DFT results

When monoclinic Zr2PuLi2S6 [C2/m] is calculated with HSE06, the calculated band-gap energy is 0.00 eV. When C5H3BrO2 [P21/c] is calculated with HSE06, the calculated band-gap energy is 3.42 eV. When orthorhombic Dy2BaTe4 [Pnma] is calculated with r2SCAN+rVV10 (remark: 4f levels left out), the calculated band-gap energy is 1.02 eV. We ran r2SCAN+rVV10 on RbTl(SeH)2 [I4/m] and found that its calculated band-gap energy is 1.97 eV. We ran HSE06 on trigonal Sn2In6Sr [P-3m1] and found that its calculated band-gap energy is 0.00 eV. When tetragonal Fe2LiNaCl8 [I-4m2] is calculated with HSE06, the calculated band-gap energy is 3.58 eV. We ran HSE06 on Li2MnSn3O8 [R-3m] and found that its calculated band-gap energy is 2.18 eV. We ran HSE06 on monoclinic Al4Na14O13 [P2_1/c] and found that its calculated band-gap energy is 4.14 eV. We ran HSE06 on orthorhombic BiAgK2 [Cmcm] and found that its calculated band-gap energy is 1.37 eV. We ran HSE06 on tetragonal RuFr4O4 [I4/m] and found that its calculated band-gap energy is 2.08 eV. In the lab, AlH3 (R-3c) shows an optical gap of 3.72 eV (powder, UV-vis diffuse reflectance absorption edge). We ran r2SCAN on orthorhombic AlH3 [Pnnm] and found that its calculated band-gap energy is 3.86 eV. When Rb3PbMg2F9 [P-3m1] is calculated with HSE06, the calculated band-gap energy is 6.69 eV.